Simulation summary

SevenNet-0 (machine-learned potential) gives MgTaPt6 (No. 123) an incompressibility of 191 GPa. SCAN+rVV10 gives GeSbTe3 (No. 11) (under +2.25% shear between [010] and [100]) (remark: doubtful) a DOS within ~0.2 eV of EF of 0.541 states/eV per atom. PET-OMat-S (machine-learned potential) gives NbB (No. 62) an atomic volume of 11.6 Å^3/atom. When NbB (Cmcm) is measured, the volume is 11.39 Å³/atom (diffraction). MACE-MPA-0 (machine-learned potential) predicts that Mg3Be4STe6 (No. 160) has a formation enthalpy of -0.61 eV/atom. r²SCAN+rVV10 gives CdI2-type SnSe2 (biaxially strained by +1.5% in the (10-10) plane, cell otherwise fixed) an electron band mass of 0.35 m_e. In experiments on SnSe2 (P-3m1), the electron mass is 0.4 m_e (single crystal, effective mass, n-type, uncertainty 0.2). DSH predicts that AsCl3 (No. 148) has a calculated lowest direct band-gap energy E_dir of 7.014 eV. HSE06 predicts that K2NiF4-type Ca2GeO4 (+1.5% [110] uniaxial strain) has a mean ε_trans of -0.316 %. MACE-MPA-0 (machine-learned potential) predicts that Hf2Fe2In (No. 127) has an isotropic shear modulus μ (Hill approximation) of 53.27 GPa, a Hill-averaged Young's modulus of 137.7 GPa, an elastic stiffness c11 of 185.6 GPa, an elastic stiffness c12 of 82.89 GPa, an elastic stiffness c13 of 87.83 GPa and an elastic stiffness c33 of 125.2 GPa.